First-principles data

| crystal | symmetry | system | theory | result | experimental value |
|---|---|---|---|---|---|
| TiIrBe2 | Fm-3m | (110) surface | DFT-r2SCAN | workfunction 4.81 eV | - |
| SrGe2 | Pnma | - | DFT-r2SCAN | cell volume per atom 27.0 A^3/atom | SrGe2 (P-3m1): volume 25.11 Å³/atom (diffraction) |